Calculations on cubic BaSnO3 in Pm-3m with DFT (LDA) yield a volume per atom of 13.7 Å^3/atom. Experimentally, BaSnO3 (Pm-3m) has a volume of 13.87 Å³/atom (diffraction).